Simulation summary

formula, space group, case, experiment, method, remark, result
Ag1 Cu1 Ge1 Hg1 Se4, I-4, "In dopant on a Hg site, 1/4 substitution", -, PBEsol, -, substitution energy E_sub -0.29 eV
O3 Ti1 V1, P21/m, "(100) surface, 9.1 Å thick film", -, HSE06, -, total magnetic moment per atom 0.54 Bohr magnetons per atom
Mg2RuH6, Fm-3m, "(111) surface, 7.6 Å film", -, BLYP, -, E_vac − E_VBM 4.96 eV
Bi3 Ge1 O7, C2221, -, -, PBEsol, -, E_form -1.34 eV atom⁻¹
C3 N2 Zr6, C2/m, "(110) surface, 4.7 Å thick film", -, r2SCAN, -, N(E) within ~0.2 eV of EF 0.595 states/eV per atom
Se4 Zr5, I4/m, -, -, BEEF-vdW, -, N(E) within ~0.2 eV of EF 0.676 states/eV per atom
Al1 Ni1 S2, I-42d, "(110) surface, 3.7 Å thick film", -, mBEEF, -, EA 4.54 eV
L12 Pd3Sn, Pm-3m, "Lu dopant on a Sn site, doped with 12.5% lutetium", -, r2SCAN, -, calculated HOMO-LUMO gap 0.000 eV
Al2 Pd8 Sb1, C2/m, "(100) surface, 6.6 Å thick film", -, r2SCAN, -, average nearest-neighbor distance 2.531 Å; slab thickness between the outermost nuclei 5.036 Å; minimum distance between any two atoms 2.442 Å
orthorhombic InS, Pnnm, "Bi substituting for In, 25% Bi", "undoped InS (orthorhombic, Pnnm): band gap = 2.11 eV (single crystal, 10 K, optical absorption)", r2SCAN, doubtful: it relaxed to a cell whose proportions differ from the given one's by over 8%, calculated maximum bandgap in the neighbourhood of the Fermi energy 1.022 eV; calculated HOMO-LUMO gap 1.022 eV
Ga5 In1 S1 Se5, Cm, "sheet, 1L", -, rVV10, -, E_form -0.50 eV atom⁻¹
Co1 Ni1 Pt1 Si3, R3m, "(11-20) surface, 7.4 Å thick film", -, BLYP, doubtful: it includes the strain energy of another functional's geometry, surface formation energy 0.89 J m-2